DFT results

HISS predicts that LiO8 [P-1] has a theoretical bandgap of 0.00 eV. HLE17 gives CsAuSe₃ [C2/c] (+1.2% shear strain between [001] and [010]) a theoretical bandgap of 1.17 eV. optB88-vdW predicts that Y₁₀PN [P2/m] has a theoretical bandgap of 0.00 eV. DFT-HSE06 predicts that Hf₅AlC₂ [P-6m2] has a theoretical bandgap of 0.00 eV. Hartree-Fock predicts that Sr₂Ag₂AsPO₈ [Amm2] has a theoretical bandgap of 12.06 eV. DFT-r2SCAN predicts that pyrite-type SiN₂ (+1.5% uniaxial strain along [110]) has a theoretical bandgap of 5.57 eV. DFT-HSE06 predicts that Cs2Hg3Zr2S8 [P-1] has a theoretical bandgap of 3.05 eV. DFT-HSE06 gives Mg2Zn6S5Se3 [P3m1] a theoretical bandgap of 2.80 eV. DFT-HSE06 predicts that TiInSeS [R3m] (on the lattice of ZrInSeS) has a theoretical bandgap of 0.00 eV. DFT-HSE06 predicts that Cs₂SrZn₂S₄ [C2/m] has a theoretical bandgap of 3.42 eV. DFT-HSE06 gives K₂AuBr₂Cl₂ [Cmmm] (-0.5% biaxial strain in the (001) plane) a theoretical bandgap of 0.00 eV. rMS-RPBEl gives TiNb₂CN₂ [Amm2] a theoretical bandgap of 0.00 eV. DFT-HSE06 gives ZnCd₂Al₂Se₆ [P1] a theoretical bandgap of 2.52 eV. RS-DDH gives zinc blende GaN (+1% biaxial strain in the (110) plane) a theoretical bandgap of 2.88 eV. Experiment gives unstrained GaN (zincblende, F-43m) a band gap of 3.3 eV (low temperature). SCAN0 gives BaP₄ [P2₁/c] a theoretical bandgap of 1.36 eV. AM05+U+SOC predicts that Cs₂MnCl₄Br₂ [I4/mmm] has a theoretical bandgap of 0.35 eV. evGW0@PBEsol gives SrLa₂Se₂F₄ [I4/mmm] a theoretical bandgap of 3.23 eV. DFT-HSE06 gives Pb5Se4Te [R-3m] a theoretical bandgap of 0.85 eV. DFT (LDA) predicts that CdZnSSe [P3m1] has a theoretical bandgap of 1.00 eV. When Cd0.5Zn0.5S0.5Se0.5 (wurtzite, P63mc) is measured, the band gap is 2.45 eV (film, 300 K, optical transmission). DFT-PBEsol predicts that HfZrPt₂Ga₄ [Amm2] (at 12 GPa) has a theoretical bandgap of 0.00 eV. DFT-HSE06 predicts that SrZnC₂O₆ [R-3] (-0.75% biaxial strain in the (10-10) plane) has a theoretical bandgap of 6.07 eV. RS-DDH+SOC gives AgTaCl₆ [R-3] (+1.5% biaxial strain in the (0001) plane, other dimensions held) a theoretical bandgap of 4.20 eV. DFT-HSE06 gives Be₂STe [I-42d] (+2.4% biaxial strain in the (001) plane) a theoretical bandgap of 2.75 eV. DFT-PBEsol predicts that CsH₂As [Amm2] has a theoretical bandgap of 1.19 eV. DFT-r2SCAN gives SnGe [P-3m1] (+1.6% biaxial strain in the (0001) plane, other dimensions held) a theoretical bandgap of 0.00 eV. DFT-HSE06 gives Ga₆P₃As₂Sb [P-4m2] a theoretical bandgap of 1.39 eV. DFT-HSE06 predicts that BaPt₂As [I-42d] (at 1 GPa) has a theoretical bandgap of 0.00 eV. AM05 gives Mn₂FeCoHfZrSi₄ [P2] a theoretical bandgap of 0.00 eV. DFT-HSE06 gives ScInS2 [P63/mmc] a theoretical bandgap of 0.94 eV. HISS gives YIn₆GaN₈ [P3m1] a theoretical bandgap of 1.74 eV. DFT-HSE06 gives Bi₂SeO₆ [Ccce] a theoretical bandgap of 3.53 eV. DFT (LDA) predicts that Sc2AlN3 [Immm] (-1.5% uniaxial strain along [001], other dimensions held) has a theoretical bandgap of 0.35 eV.